crystal & symmetry & theory & atomic volume [Å³/atom] & experiment \\
\hline
Co1 La2 Y1 & Pnma & r2SCAN & 28.9 & - \\
O3 Ru1 & P6_322 & r2SCAN & 10.5 & - \\
Ba1 Cu1 Si1 Te3 & Pc & r2SCAN & 32.2 & - \\
La2 O7 Ti2 & Cmc2_1 & r2SCAN+rVV10 & 12.5 & La2 O7 Ti2 (P21): volume = 12.65 Å³/atom (diffraction) \\
Ir3 Sc4 & R-3m & r2SCAN+D4 & 18.4 & - \\
Al2 Te6 Zn3 & R3 & r2SCAN+rVV10 & 29.8 & - \\
Cu3 O12 V4 & Im-3 & r2SCAN & 9.7 & - \\
As4 Ba3 Ga2 & Pnma & HSEsol & 28.4 & - \\
pyrochlore Lu2Pt2O7 & - & r2SCANh & 11.6 & - \\
Be1 In2 O4 & Pnma & r2SCAN & 11.8 & - \\
O8 Pb2 Ti3 & P2_1/m & r2SCANh & 13.5 & - \\
Ba1 Fe2 O4 & Cmc2_1 & r2SCAN+U & 15.6 & volume = 15.40 Å³/atom (diffraction) \\
ordered ZnSe0.2S0.8 & I-4m2 & r2SCAN+rVV10 & 19.9 & - \\
Ba2 Ni1 O6 U1 & Fm-3m & r2SCAN+U & 14.6 & - \\
As1 Li1 Ni1 O4 & Imma & r2SCAN+U & 9.6 & - \\
Ba2MgTe3 & Pnma & r2SCAN & 38.0 & - \\
Ge1 Ni4 O8 Ti1 & F-43m & r2SCAN+U & 10.2 & - \\
In2 O4 Sn1 & Ama2 & r2SCAN & 18.5 & - \\
Fe3 O16 P4 V1 & Pm & r2SCAN+U & 11.5 & - \\
rhombohedral Sb & R-3m & r2SCAN+rVV10 & 30.7 & volume = 30.21 Å³/atom (299 K, diffraction) \\
Hf1 Rh1 Ru1 Sc1 & F-43m & r2SCAN & 16.7 & - \\
Ag2 Ge1 S2 Te1 & Cmc2_1 & HSE06+D3 & 24.2 & - \\
Cs3 O8 S2 Tl1 & P-3m1 & r2SCAN & 20.0 & - \\
Mg2V3O8 & C2/m & r2SCAN+U & 10.5 & - \\
N3 Sc1 Y2 & C2/m & r2SCAN & 13.6 & - \\
C5 Hf4 U1 & R-3m & r2SCAN & 13.1 & - \\
Ti2InC MAX phase & - & r2SCAN & 15.0 & - \\
Ho1 Mo1 N2 & Pnma & r2SCAN & 11.8 & - \\
Ag1 In5 Se8 & P-42m & r2SCAN+rVV10 & 28.3 & volume = 27.86 Å³/atom (diffraction) \\
TlCuHfS3 & Cmcm & r2SCAN & 21.5 & - \\
Al1 C1 Nb1 Ti1 & P6_3mc & r2SCAN & 14.2 & - \\
As1 K3 Se3 & P2_13 & r2SCAN+rVV10 & 31.9 & - \\